Calculated properties

- Mg3ZnSeTe3 [#8], (100) plane strained biaxially by -0.75%: HSE06 average volume per atom 30 Å3/atom
- Zn2Cd2Se3Te [Pm]: SevenNet-l3i5 (machine-learned potential) (remark: without LO-TO splitting) highest phonon wavenumber at q = 0 (without LO–TO splitting) 190 1/cm
- Al2Si2O7 [#12]: PBEsol direction-averaged hole mass m_h (harmonic mean) 1.992 m0, arithmetic mean of the Voigt and Reuss shear moduli 79.60 GPa, VRH Young's modulus 210.9 GPa, maximum phonon frequency at Γ (simulation cell) 1222 1/cm, ν_VRH 0.325, polycrystalline P-wave velocity 9.465 km/s
- CaAgZnSi2 [#119], (001) plane strained biaxially by +3%: HSE06 average volume per atom 20 Å3/atom
- MgMoN2 [#194], under biaxial strain of +2.4% in the (11-20) plane, other dimensions fixed: HSE06 calculated minimum direct energy gap 2.312 eV
- Rb2NaLuF6 [I4/m]: PBEsol (remark: doubtful: two programs disagree under PBEsol) direction-averaged hole mass m_h (harmonic mean) 7.435 m0
- CdHgO2 [Pmmn]: optB88-vdW average volume per atom 14 Å3/atom; vs measured: CdHgO2 (C2/m): volume 15.04 Å³/atom (diffraction)
- RbNaZn2P2 [P4mm]: B3PW91 average volume per atom 23 Å3/atom